{"formula": "Al2O3", "sg": "R3m, no. 160", "case": "substitutional Pb impurity at the Al site (6-fold site), substitution level 1/14", "xc": "SevenNet-0 (machine-learned potential)", "energy of substitution [eV]": 5.8}
{"formula": "Pt10In2AsP", "sg": "Pmmm, no. 47", "case": "substitutional Ga impurity at the Pt site (site 5 of 5), x_Ga = 5%", "xc": "DFT-LDA", "a-axis lattice constant [Å]": 3.942, "b-axis length [Å]": 7.008, "c-axis length [Å]": 7.967, "doped-site bond distance d_avg, averaged over the 12 nearest neighbours [Å]": 2.823, "relative change in volume per atom [%]": 0.462}
{"formula": "BaH2", "sg": "Pnma, no. 62", "xc": "MACE-MPA-0 (machine-learned potential)", "volume per atom [A^3/atom]": 18, "experiment": "volume = 18.54 Å³/atom (diffraction)"}
{"formula": "NbW2CrP2", "sg": "P4mm, no. 99", "xc": "PET-OMat-S (machine-learned potential)", "C44 [GPa]": 98.25, "Poisson's ratio νH in the Hill approximation": 0.250, "polycrystalline longitudinal elastic wave velocity vl [km s⁻¹]": 5.752, "vt (polycrystal) [km s⁻¹]": 3.321, "θD^el [K]": 449.8}
{"formula": "WMoSeTe3", "sg": "P3m1, no. 156", "case": "substitutional Sb impurity at the Te site (site 3 of 3), substitution level 1/12", "xc": "rev-vdW-DF2", "a-axis lattice constant [Å]": 3.468, "c-axis length [Å]": 13.78, "relative change in volume per atom [%]": -0.682}
{"formula": "ferroelectric LiNbO3", "sg": "R3c", "case": "(11-20) surface, 5.1 Å film", "xc": "DFT (PBE)", "remark": "doubtful: it includes the strain energy of another functional's geometry", "surface energy per unit area [J m⁻²]": 0.7}
{"formula": "(100)-oriented laurionite-type HPbOBr surface", "case": "10.9 Å thick film", "xc": "DFT (PBEsol)", "ionization energy [eV]": 6.5}
{"formula": "Cu5Al3", "sg": "C2/m, no. 12", "case": "substitutional Zn impurity at the Cu site (next to 2 Al and 10 Cu), substitution level 1/15", "xc": "RPBE", "density of states within about 0.4 eV of the Fermi energy [states/eV per atom]": 0.284}